barium aluminum tantalate (Ba2AlTaO6) [P4/mmm], +1% biaxial strain in the (001) plane by PBEsol -> lowest zone-centre optic mode frequency (negative when imaginary) 95.08 1/cm
beta-silicon nitride, +2.4% biaxial strain in the (0001) plane, other dimensions held by PBEsol (remark: without LO-TO splitting) -> ω_max(Γ) 985 1/cm [measured: unstrained Si3N4 (P63/m): highest zone-centre phonon 1047 cm⁻¹ (Raman)]
AgO4I [I-42m], -1% biaxial strain in the (001) plane by PBE+D3(BJ) -> lattice constant a 5.168 Å, c 7.214 Å, volumetric mass density 5.151 g/cm³, average nearest-neighbor distance 1.910 Å, minimum distance from O to its nearest neighbors 1.810 Å, maximum first-shell O–neighbour separation r_max 1.810 Å [measured: unstrained AgO4I (I41/a): density 5.57 g/cm³]
Ba2NbTiO6 [P4/mmm], +1% biaxial strain in the (110) plane by SCAN -> D(E) averaged from about 0.2 eV below to about 0.2 eV above EF 0.208 states/eV per atom
ordered CGe0.5Si2.5 [Cm] by PET-OMat-S (machine-learned potential) -> formation energy from the elements 0.41 eV atom⁻¹
BaCd [Pm-3m] by r2SCAN (remark: without LO-TO splitting) -> ω_max(Γ) 85 1/cm
Li2Ge5 [P4/mbm] by PBEsol -> volume per atom 16.5 Å³/atom
CoNi3Ge2Si2 [P4mm], +1.6% uniaxial strain along [001] by SevenNet-0 (machine-learned potential) -> elastic strain energy 2.333 meV/atom, stress along the uniaxial loading direction (positive for tension) 3.625 GPa